First-principles data

Compound & Space group & System & Theory & Remark & Result & measured \\
\hline
InRuBa$_2$O$_6$ & Fm$\bar{3}$m, #225 & - & HSEsol & not the ground state & electron band mass 1.44 m_0 & - \\
TaNSe & C2/m, #12 & - & PBEsol & - & lowest q = 0 optical phonon frequency ν$_{opt}$ (minus sign if imaginary) 29.24 cm^-1 & - \\
FeCu4In & F-43m & - & PBEsol & not the ground state & atomic volume 13.1 A^3/atom & - \\
Sc$_4$As$_3$Se & Cmmm, #65 & on the lattice of Sc4As3S & PBEsol & - & EPC constant λ 0.178; electron MFP at 300 K 15.00 nm & - \\
zinc-blende BeSe & F$\bar{4}$3m, #216 & - & r2SCAN & without LO-TO splitting & ω$_{max}$(Γ) 496 cm^-1 & BeSe (F-43m): highest zone-centre phonon 501 cm⁻¹ (film, Raman scattering) \\
Al2WO6 & P-31m & - & PBEsol & - & zero-frequency electronic refractive index (directional average) 2.304; n$_e$ − n$_o$ 0.195 & - \\
Rb$_3$BAs$_2$ & C2/c, #15 & at 3 GPa & PBEsol0 & - & computed smallest direct gap 3.062 eV & - \\
SrAuNaSe$_2$ & P2/c, #13 & - & r2SCAN & without LO-TO splitting & ω$_{max}$(Γ) 236 cm^-1 & - \\
MnO & F-43m & - & rigid-ion Morse (force field) & - & maximum phonon frequency at Γ (simulation cell) 511.3 cm^-1 & - \\
Hg2AsI2 & P-1 & - & HSE06+D3(BJ) & without LO-TO splitting & ω$_{max}$(Γ) 256 cm^-1 & - \\
GaAl$_2$Ag$_3$Au$_3$Y$_3$ & Imm2, #44 & - & PBEsol & - & atomic volume 19.1 A^3/atom & - \\
BaCaW2O8 & I-4 & - & WC & - & computed band gap 4.08 eV & - \\
InGa3AlN5 & R3m & -1.6% biaxial strain in the (0001) plane & HISS & - & computed band gap 2.82 eV & - \\
IrNaRb$_2$Cl$_6$ & Fm$\bar{3}$m, #225 & - & LDA & - & computed band gap 1.29 eV & - \\
CdAuCsSe$_2$ & Cmme, #67 & +0.75% biaxial strain in the (001) plane & r2SCAN & without LO-TO splitting & ω$_{max}$(Γ) 230 cm^-1 & - \\
ZnCuZrHf & P4mm, #99 & - & PBEsol & - & Debye temperature (elastic) 245.8 K & - \\
Zn$_2$ZrY & Fm$\bar{3}$m, #225 & - & PBEsol & - & B$_0$ 87 GPa & - \\
PbGe$_4$SSe$_4$ & R3m, #160 & - & r2SCAN & - & formation energy per atom -0.26 eV/atom & - \\
Mg2Ga3AlO8 & R3m & -2.25% biaxial strain in the (0001) plane & r2SCAN & - & computed band gap 4.17 eV & - \\
VNi$_2$AgS$_4$ & P$\bar{4}$2m, #111 & +2.4% uniaxial strain along [110] & r2SCAN & - & average DOS within approximately ±0.2 eV of the Fermi level 0.490 states/eV per atom; spin polarisation in the vicinity of the Fermi level -97.13 %; largest atomic spin magnetic moment 0.762 μ_B; elastic strain energy 0.963 meV atom⁻¹; applied uniaxial stress (σ > 0 for tension) 0.820 GPa & - \\
InZn$_2$Ti$_3$ & Cmmm, #65 & - & PBEsol & - & polycrystalline shear wave velocity 2.730 km/s; Debye temperature (elastic) 360.6 K & - \\
AuBa$_2$ & Fm$\bar{3}$m, #225 & - & HSE06 & - & average DOS within approximately ±0.2 eV of the Fermi level 1.140 states/eV per atom; Fermi velocity averaged over the Fermi surface 4.043 10⁵ m/s; elastic constant C$_{11}$ 39.96 GPa; elastic constant C$_{12}$ 8.30 GPa; elastic constant C$_{44}$ -0.44 GPa & - \\
CdBeRb$_2$As$_2$ & P$\bar{4}$m2, #115 & - & HSE06 & - & computed band gap 1.11 eV & - \\
MgLuNi2P2 & P-3m1 & - & r2SCAN & - & (ρλ)_c 92.99 10⁻¹⁶ Ω m² & - \\